First-principles data

The Sc_{Zr} defect (site 1 of 2) in a sheet of Zr₄SnSe₁₀ (25% Sc doping) was studied in DFT-PBEsol, where its density of states within about 0.4 eV of the Fermi level equals 0.271 states/eV per atom.

Within DFT-r2SCAN, C15 NbCo₂ is found to have a density of states within about 0.4 eV of the Fermi level of 1.434 states/eV per atom.

A neutral Al-on-Mn antisite in MnGa4Al [I4/mcm] (24-atom cell) was studied in DFT-r2SCAN, where its density of states within about 0.4 eV of the Fermi level equals 0.382 states/eV per atom, its spin polarisation near the Fermi level equals -31.35 %, its net spin moment of the cell equals 5.532 μB and its largest spin moment on one atom equals 2.347 μB.

Within DFT-PBEsol, the Fe_{Ti} defect in L12 TiPt₃ [Pm3̄m, cubic] (1 out of 8) (remark: doubtful) is found to have a density of states within about 0.4 eV of the Fermi level of 0.624 states/eV per atom.

The Cu_{Mn} defect in MnWO₄ [P1̄, triclinic] (1 out of 6) was studied in optB88-vdW, where its density of states within about 0.4 eV of the Fermi level equals 0.251 states/eV per atom, its spin polarisation near the Fermi level equals -3.33 %, its net spin moment of the cell equals 5.53 μB and its largest spin moment on one atom equals 4.157 μB.

Within DFT-PBEsol, the K_{Ba} defect in Ba₂Pt₈As [Cm, monoclinic] (1 out of 6) is found to have a density of states within about 0.4 eV of the Fermi level of 0.538 states/eV per atom.

The neutral V_{Rh} defect in ScRhIn₅ [P4/mmm, tetragonal] (periodic cell with 28 atoms) was studied in optB88-vdW, where its density of states within about 0.4 eV of the Fermi level equals 0.417 states/eV per atom.

In the lab, FeSi (P213) shows a shear modulus of 116.5 GPa (ultrasonic interferometry with synchrotron X-rays) and a Young's modulus of 312 GPa (polycrystal, 273 K, flexural resonance). FeSi [Pm-3m] was studied in DFT-r2SCAN, where its density of states within about 0.4 eV of the Fermi level equals 0.505 states/eV per atom, its shear modulus (Hill average) equals 130.5 GPa, its Young's modulus (Hill average) equals 336.8 GPa, its elastic constant C11 equals 510.8 GPa, its elastic constant C12 equals 146.8 GPa and its elastic constant C44 equals 104.2 GPa.